DFT results

Within PBEsol, C5Ti4V (space group #166) is found to have a cell volume per atom of 9.6 A^3/atom.

IrPdNi2Si2Ge2 (space group Pm) (+1.5% biaxial strain in the (001) plane) was studied in PBEsol, where its cell volume per atom equals 14.0 A^3/atom.

HfO6Sr2Zr (space group #53) was studied in MACE-MPA-0+D3(BJ) (machine-learned potential), where its cell volume per atom equals 13.9 A^3/atom.

Ca2PCl (space group P3m1) was studied in LDA, where its cell volume per atom equals 27.0 A^3/atom.

Al2BaO6Zr (space group #155) was studied in rigid-ion Morse (force field), where its cell volume per atom equals 10.9 A^3/atom.

Within MACE-MPA-0+D3(BJ) (machine-learned potential), SnGe2SiO8 (space group Cmm2) (+2% biaxial strain in the (001) plane) is found to have a cell volume per atom of 10.1 A^3/atom.

CoF3K (space group #123) (at 4.5 gigapascals) was studied in PBEsol, where its cell volume per atom equals 12.5 A^3/atom. Experimentally, CoF3K (Pm-3m) at ambient pressure has a volume of 13.49 Å³/atom (diffraction).

Al2O6ScTi (space group #146) was studied in SevenNet-0 (machine-learned potential), where its cell volume per atom equals 10.0 A^3/atom.

CoGeRuSi (space group #4) was studied in PET-OMat-S (machine-learned potential), where its cell volume per atom equals 12.9 A^3/atom.

IrNiPt2Si4 (space group #6) was studied in LDA, where its cell volume per atom equals 13.7 A^3/atom.

GaGe2SbSe5 (space group #156) was studied in rev-vdW-DF2, where its cell volume per atom equals 23.5 A^3/atom.

Nb2Se5 (space group #59) was studied in PBEsol, where its cell volume per atom equals 29.1 A^3/atom.

Within CHGNet 0.3.0 (machine-learned potential), pyrochlore La2O7Ti2 (space group #227) is found to have a cell volume per atom of 13.1 A^3/atom. Experiment gives La2O7Ti2 (P21) a volume of 12.65 Å³/atom (diffraction).

Within PBEsol+D3(BJ), NaAu3Se2 (space group P-3m1) is found to have a cell volume per atom of 23.1 A^3/atom.

GeSi15 (space group #38) (biaxially strained by +1.5% in the (010) plane) was studied in r2SCAN, where its cell volume per atom equals 20.7 A^3/atom.

As5Ga6P (space group #156) (biaxially strained by +2.4% in the (10-10) plane) was studied in r2SCAN, where its cell volume per atom equals 23.1 A^3/atom.

La2LuO6Y (space group #156) was studied in PBE, where its cell volume per atom equals 15.1 A^3/atom.

Within PBEsol, hexagonal Pd2Si (uniaxial strain ∥ [1-100]: +1.2%) is found to have a cell volume per atom of 13.9 A^3/atom. Experimentally, unstrained Pd2Si (P-62m) has a volume of 13.94 Å³/atom (diffraction).

rutile F2Mg (space group #136) was studied in PBE+D3, where its cell volume per atom equals 11.2 A^3/atom. When it is measured, the volume is 10.73 Å³/atom (diffraction).

Au3Li (space group #139) (biaxially strained by +2.25% in the (001) plane) was studied in WC, where its cell volume per atom equals 16.4 A^3/atom. As measured, unstrained Au3Li (Pm-3m) has a volume of 15.68 Å³/atom (diffraction).

Within PET-OMat-S (machine-learned potential), CoNi3 (space group R-3m) (-1.5% uniaxial strain along [0001]) is found to have a cell volume per atom of 10.7 A^3/atom.

Al2SSe (space group #164) was studied in PBE+D3(BJ) (remark: doubtful), where its cell volume per atom equals 22.9 A^3/atom.

NbO8Sn2Zr (space group #115) was studied in MACE-MPA-0 (machine-learned potential), where its cell volume per atom equals 11.9 A^3/atom.

Within SevenNet-0 (machine-learned potential), Cd2Pb8S5Te5 (space group #8) is found to have a cell volume per atom of 30.7 A^3/atom.

LuNbO4 (space group #115) (at 4 gigapascals) was studied in r2SCAN, where its cell volume per atom equals 11.0 A^3/atom.

GaAl5N3P3 (space group Cm) (+1% biaxial strain in the (001) plane) was studied in PBEsol, where its cell volume per atom equals 15.0 A^3/atom.

Within PET-OMAD-S (machine-learned potential), O6Si2Zr (space group #21) (at 6 gigapascals) is found to have a cell volume per atom of 16.1 A^3/atom.

Within SevenNet-0 (machine-learned potential), AlAuGa (space group #216) is found to have a cell volume per atom of 19.2 A^3/atom.

Within PET-MAD-S 1.6 (machine-learned potential), AgCl2Na (space group #164) (biaxially strained by -0.75% in the (0001) plane) is found to have a cell volume per atom of 21.6 A^3/atom.

BFeNi (space group #38) was studied in PBE, where its cell volume per atom equals 8.9 A^3/atom.

corundum-type In2O3 (biaxially strained by +1% in the (0001) plane) was studied in PBE, where its cell volume per atom equals 13.4 A^3/atom. Experimentally, unstrained In2O3 (R-3c) has a volume of 12.61 Å³/atom (diffraction).

Within PBE, Ge2PdRu (space group #4) (biaxially strained by -2.4% in the (001) plane) is found to have a cell volume per atom of 15.0 A^3/atom.